Q: What does r²SCAN+rVV10 give for Al2Se3 in #9?
A: The average volume per atom is 25 Å³ per atom.
Experimentally, it has a volume of 24.63 Å³/atom (diffraction).

Q: What does r²SCAN give for BBa3O3Sb in #194?
A: The B_0 is 48 GPa.

Task: estimate the AFQMC on cohesion (against r²SCAN+rVV10) result for Cu3K3P2 in #166.
Answer: change in cohesive energy on going from DFT to auxiliary-field QMC -0.23 eV atom⁻¹

Q: What does G0W0 from r²SCAN (with r²SCAN's spin-orbit coupling added) give for WSeS in P-3m1?
A: The calculated direct bandgap E_g,dir (G0W0 with SOC) is 1.90 eV and the calculated minimum direct gap minus fundamental gap from G0W0 with spin-orbit coupling is 0.68 eV.